Calculated properties

| formula | symmetry | case | functional | volume [Å³ per atom] | experiment |
|---|---|---|---|---|---|
| LaZrAs2 | R-3m | - | MACE-MPA-0 (machine-learned potential) | 24.3 | - |
| stannite ZnCu2SiTe4 | - | at 1.5 GPa | MS1 | 25.6 | - |
| Zr2CuSb3 | P-4m2 | - | LAK | 23.1 | volume 22.51 Å³/atom (diffraction) |
| LaNiO2 | P4/mmm | -3% biaxial strain in the (100) plane | WC | 12.3 | - |
| Au4Sn3GeAs4 | P1 | - | r2SCAN meta-GGA | 24.3 | - |
| InCsCl2 | R-3m | - | PET-MAD-S 1.6 (machine-learned potential) | 37.2 | - |
| Co2C (dicobalt carbide) | Pnnm | +2.4% uniaxial strain along [100] | OFR2 | 8.9 | unstrained Co2C (Pnnm): volume 9.38 Å³/atom (diffraction) |
| AgAsO2 | P2_1/m | - | HSE06 hybrid DFT | 15.1 | - |
| SrO4 | C2/c | - | DFT (PBEsol) | 12.1 | - |
| Zn6S5Se | Pmm2 | - | Stillinger-Weber (force field) | 20.4 | - |
| Pb3Fe3Ru3TiHf2 | Imm2 | - | SevenNet-0 (machine-learned potential) | 16.4 | - |
| CsKP2O4 | C2 | - | r2SCAN meta-GGA | 19.0 | - |